Computed values

| compound | method | G_iso [GPa] | effective isotropic Young modulus Y [GPa] | Poisson's ratio of a randomly oriented polycrystal | elastic stiffness c11 [GPa] | elastic stiffness c12 [GPa] | elastic stiffness c13 [GPa] | measured |
|---|---|---|---|---|---|---|---|---|
| fluorite CaF₂ | B3LYP | 41.1 | 106 | 0.286 | 162 | 42.4 | 42.4 | shear modulus = 42.7 GPa (298 K, ultrasonic pulse superposition), Young's modulus = 110 GPa, Poisson's ratio = 0.29 (fluorite, isotropic polycrystal average), C11 = 164.4 GPa (cubic, single crystal, 298 K), C12 = 47 GPa (single crystal, 298 K) |
| filled skutterudite CeFe₄P₁₂ | r2SCAN | 146 | 342 | 0.168 | 379 | 68.0 | 68.0 | - |
| wolframite InNbO₄ | BEEF-vdW | 57.8 | 154 | 0.334 | 233 | 123 | 129 | - |
| zircon-type TmPO₄ | RPBE | 61.9 | 159 | 0.286 | 217 | 24.7 | 88.5 | Young's modulus = 162 GPa (polycrystal, 98% dense), Poisson's ratio = 0.303 (polycrystal, 98% dense) |
| eta-TiNi₃ | LDA | 116 | 300 | 0.289 | 405 | 164 | 140 | - |
| spinel Co₃O₄ | vdW-DF-cx | 80.0 | 215 | 0.341 | 317 | 178 | 178 | shear modulus = 83.7 GPa (polycrystal, 295 K, resonant ultrasound spectroscopy), Young's modulus = 219 GPa (polycrystal, 295 K, resonant ultrasound spectroscopy), Poisson's ratio = 0.308 (polycrystal, 295 K, resonant ultrasound spectroscopy) |
| hexagonal Fe₂P | PBEsol | 123 | 314 | 0.279 | 387 | 188 | 148 | - |
| Ta₄AlC₃ MAX phase | r²SCANh | 162 | 401 | 0.237 | 472 | 165 | 158 | shear modulus = 132 GPa, Young's modulus = 324 GPa, Poisson's ratio = 0.23 (β) |